Computed values

According to r²SCAN, vacancy-ordered double perovskite Tl2ZrCl6 (space group Fm-3m) (remark: without LO-TO splitting) has a maximum zone-center phonon frequency (no LO-TO splitting) of 333 cm-1.
According to r²SCAN, β-SrCN<sub>2</sub> (space group R-3m, no. 166) (remark: without LO-TO splitting) has a maximum zone-center phonon frequency (no LO-TO splitting) of 2041 cm-1.
According to r²SCAN, SnCdMgSe<sub>4</sub> (space group Pnma, no. 62) (remark: without LO-TO splitting) has a maximum zone-center phonon frequency (no LO-TO splitting) of 279 cm-1.
According to r²SCAN, RbGaSe<sub>2</sub>O<sub>8</sub> (space group P321, no. 150) (remark: without LO-TO splitting) has a maximum zone-center phonon frequency (no LO-TO splitting) of 976 cm-1.
At the r²SCAN+rVV10 level, Bi<sub>4</sub>O<sub>7</sub> (space group P-1, no. 2) (remark: without LO-TO splitting) shows a maximum zone-center phonon frequency (no LO-TO splitting) of 657 cm-1.
According to r²SCAN, ReMoCsO<sub>7</sub> (space group R3, no. 146) (remark: without LO-TO splitting) has a maximum zone-center phonon frequency (no LO-TO splitting) of 1034 cm-1.
According to r²SCAN+rVV10, K2Se3 (space group Cmc21) (remark: without LO-TO splitting) has a maximum zone-center phonon frequency (no LO-TO splitting) of 250 cm-1.
According to r²SCAN+rVV10, TaTlI<sub>2</sub>Cl<sub>6</sub> (space group P-1, no. 2) (remark: without LO-TO splitting) has a maximum zone-center phonon frequency (no LO-TO splitting) of 379 cm-1.
According to r²SCAN, UK<sub>2</sub>O<sub>4</sub> (space group I4/mmm, no. 139) (remark: without LO-TO splitting) has a maximum zone-center phonon frequency (no LO-TO splitting) of 689 cm-1.
At the r²SCAN level, MoNbKO<sub>6</sub> (space group Cc, no. 9) (remark: without LO-TO splitting) shows a maximum zone-center phonon frequency (no LO-TO splitting) of 962 cm-1.
According to r²SCAN+rVV10, CsYCdSe3 (space group Cmcm) (remark: without LO-TO splitting) has a maximum zone-center phonon frequency (no LO-TO splitting) of 218 cm-1.
According to r²SCAN+rVV10, CdAs<sub>2</sub> (space group I4<sub>1</sub>22, no. 98) (remark: without LO-TO splitting) has a maximum zone-center phonon frequency (no LO-TO splitting) of 258 cm-1.
At the r²SCAN level, MoTlCsO<sub>4</sub> (space group I-4, no. 82) (remark: without LO-TO splitting) shows a maximum zone-center phonon frequency (no LO-TO splitting) of 891 cm-1.
According to r²SCAN, Sm2ScV3O12 (space group No. 141) (remark: without LO-TO splitting) has a maximum zone-center phonon frequency (no LO-TO splitting) of 981 cm-1.
According to r²SCAN+rVV10, BiTlCs<sub>2</sub>Cl<sub>6</sub> (space group R-3, no. 148) (remark: without LO-TO splitting) has a maximum zone-center phonon frequency (no LO-TO splitting) of 264 cm-1.
According to r²SCAN, TiZrSr<sub>2</sub>O<sub>6</sub> (space group P2<sub>1</sub>/c, no. 14) (remark: without LO-TO splitting) has a maximum zone-center phonon frequency (no LO-TO splitting) of 814 cm-1.
According to r²SCAN, TaCuCl<sub>6</sub> (space group R-3, no. 148) (remark: without LO-TO splitting) has a maximum zone-center phonon frequency (no LO-TO splitting) of 375 cm-1.
At the LDA level, PbI<sub>2</sub> (space group P-3m1, no. 164) (remark: without LO-TO splitting) shows a maximum zone-center phonon frequency (no LO-TO splitting) of 116 cm-1. Experiment gives PbI2 (layered hexagonal, P-3m1) a highest zone-centre phonon of 94.1 cm⁻¹ (film, 300 K, Raman).
At the r²SCAN+D4 level, ScZr2O5Br (space group P21/m) (remark: without LO-TO splitting) shows a maximum zone-center phonon frequency (no LO-TO splitting) of 732 cm-1.
At the r²SCAN+rVV10 level, SnS<sub>2</sub> (space group Pnnm, no. 58) (remark: without LO-TO splitting) shows a maximum zone-center phonon frequency (no LO-TO splitting) of 365 cm-1. In the lab, SnS2 (P-3m1) shows a highest zone-centre phonon of 339 cm⁻¹ (single crystal, room-temperature far-infrared reflectivity).
According to r²SCAN, KSmHf2O6 (space group Pmn21) (remark: without LO-TO splitting) has a maximum zone-center phonon frequency (no LO-TO splitting) of 797 cm-1.
According to r²SCAN+rVV10, TiNF (space group Pmmn) (remark: without LO-TO splitting) has a maximum zone-center phonon frequency (no LO-TO splitting) of 668 cm-1.
At the r²SCAN level, ThC<sub>2</sub>N<sub>4</sub> (space group I4/mmm, no. 139) (remark: without LO-TO splitting) shows a maximum zone-center phonon frequency (no LO-TO splitting) of 2096 cm-1.
According to r²SCAN, VTi<sub>2</sub>CaNaSiO<sub>10</sub> (space group C2, no. 5) (remark: without LO-TO splitting) has a maximum zone-center phonon frequency (no LO-TO splitting) of 969 cm-1.